ZrNi$_{3}$ (Pm-3m) by PBEsol (remark: doubtful: the average over energy may be far from the value at the Fermi level itself, and can even change the other way) => N(E) within ~0.2 eV of E$_{F}$ 1.161 states/eV per atom, ⟨v$_{F}$⟩ 1.167 10⁵ m/s
wurtzite aluminum antimonide by LDA => V/N 28.4 Å3/atom; vs measured: AlSb (F-43m): volume 28.86 Å³/atom (diffraction)
KNaZn$_{2}$F$_{6}$ (Fm-3m), uniaxially strained by +3% along [001], zero transverse strain by LAK (remark: doubtful) => harmonic mean of the directional hole effective masses 1.162 m0
PdAuPb$_{4}$ (I422), biaxially strained by -1.2% in the (001) plane by PBE => calculated E$_{g}$ 0.00 eV
RuRhAl$_{2}$ (P4/mmm), +2% uniaxial strain parallel to [110] by PBE => calculated E$_{g}$ 0.00 eV
RuCuNi (I4mm) by PBEsol => formation enthalpy 0.18 eV per atom
CaAl$_{2}$Si$_{2}$ (P-3m1), biaxially strained by +1% in the (0001) plane by SevenNet-0 (machine-learned potential) => V/N 21.5 Å3/atom; vs measured: unstrained CaAl2Si2 (P-3m1): volume 21.11 Å³/atom (diffraction)
InSbTe$_{3}$ (Immm) by PBE => longest Te bond length in the first coordination shell 3.332 Å
Ba2ZrTiO6 (P4/mmm), -2.25% biaxial strain in the (001) plane by optB88-vdW => electron band mass 0.63 m0
Janus SnSSe by PBE0 => calculated E$_{g}$ 2.08 eV; vs measured: SnSSe (alloy, P-3m1): band gap 1.59 eV (nanostructure, diffuse reflectance)
wurtzite cadmium telluride (P6$_{3}$mc) by r²SCAN => K$_{0}$ 40 GPa; vs measured: CdTe (cubic, F-43m): bulk modulus 42.4 GPa (298 K)
B$_{4}$N$_{2}$AsP (P1), +1% uniaxial strain parallel to [001] by PBE => V/N 10.4 Å3/atom
ZrSSe, ultrathin sheet by HSEsol => calculated lowest direct bandgap 1.211 eV
CsCNS (Pnma), applied [010]–[001] shear of +3.6% by PBEsol => harmonic mean of the directional hole effective masses 4.118 m0, strain energy per atom 0.137 meV per atom, shear stress 0.043 GPa
4H-silicon carbide (P6$_{3}$mc), biaxially strained by -1.2% in the (0001) plane by GFN1-xTB (tight binding) => electron band mass 0.53 m0; vs measured: unstrained SiC (4H, P63mc): electron mass 0.4 m_e (per valley with 3 valleys, used for Richardson constant on (0001))
lead titanium oxide (R3m), -2% uniaxial strain parallel to [0001] by PBEsol => cell parameter a 5.581 Å, lattice parameter c 6.759 Å, mass density 8.279 g/cm3, average nearest-neighbor distance 2.003 Å, min. O–1NN distance 1.873 Å, longest O bond length in the first coordination shell 2.076 Å; vs measured: unstrained PbTiO3 (P4mm): density 7.96 g/cm³
arsenic(III) iodide (R-3), +1% uniaxial strain parallel to [1-100] by rev-vdW-DF2 => V/N 37.0 Å3/atom; vs measured: unstrained AsI3 (R-3): volume 40.19 Å³/atom (diffraction)
WMoS4 (R3m), +2.25% biaxial strain in the (0001) plane, other dimensions held by GFN1-xTB (tight binding) (remark: doubtful: it relaxed to a cell whose proportions differ from the given one's by over 8%) => harmonic mean of the directional hole effective masses 0.633 m0, strain energy per atom 11.46 meV per atom, avg. in-plane stress (+ = tension) 4.562 GPa
Ga$_{4}$SiO$_{8}$ (C2/m), under 1.5 GPa by PBEsol => electron band mass 0.30 m0
GeSiO4 (C2), -1.5% uniaxial strain along [001] by rSCAN => electron band mass 0.60 m0
2H-aluminium phosphide by r²SCAN => relative permittivity ε$_{r}$ (electronic contribution, averaged over directions) 7.376; vs measured: AlP (F-43m): electronic permittivity 7.54
Y$_{3}$Sc$_{3}$InN$_{7}$ (R3m), biaxially strained by -0.75% in the (0001) plane by PBEsol => ε$_{zz}$ (z normal to the (0001) plane) 0.401 %
TaNbP2 (Imm2) by PBE (remark: without LO-TO splitting) => highest-frequency Γ mode without LO–TO splitting 391 cm^-1
Ag$_{2}$FBr (Amm2), under 8 GPa by AM05 => V/N 16.7 Å3/atom
tetragonal BaTiO3 (P4mm), -0.8% biaxial strain in the (110) plane by r²SCAN (remark: doubtful) => lattice parameter c 4.050 Å, min. O–1NN distance 1.856 Å, longest O bond length in the first coordination shell 2.194 Å; vs measured: unstrained BaTiO3 (tetragonal perovskite, P4mm): a = 3.99, c = 4.03 Å (298 K, diffraction)
NaHF2 (R-3m) by optB86b-vdW (remark: without LO-TO splitting) => highest-frequency Γ mode without LO–TO splitting 1579 cm^-1; vs measured: highest zone-centre phonon 1500 cm⁻¹ (A2u, HF2 asymmetric stretch, broad band, vibrational and neutron spectroscopy)
Zn$_{5}$Se$_{2}$Te$_{3}$ (R3m) by PBE => calculated lowest direct bandgap 0.493 eV
CsAlOS (Pmm2) by PBE => V/N 23.0 Å3/atom
Pb$_{3}$Hg$_{3}$Sb$_{2}$WO$_{14}$ (P321) by r²SCAN (remark: doubtful: it includes the strain energy of another functional's geometry) => formation enthalpy -1.21 eV per atom
SrAgAs (P6$_{3}$/mmc), +2.4% uniaxial strain parallel to [1-100] by PBE+D3(BJ) => strain energy per atom 4.358 meV per atom, uniaxial normal stress (compression negative) 2.443 GPa
WSnS$_{4}$ (P-3m1) by PBE+D3(BJ) => mass density 6.111 g/cm3, average nearest-neighbor distance 2.499 Å, cell parameter a 3.359 Å, lattice parameter c 23.97 Å, Sn-site bond length averaged over the 6 nearest neighbours 2.542 Å
PbZrNAs (P3m1), on the lattice of PbVNAs by rev-vdW-DF2 => calculated E$_{g}$ 0.00 eV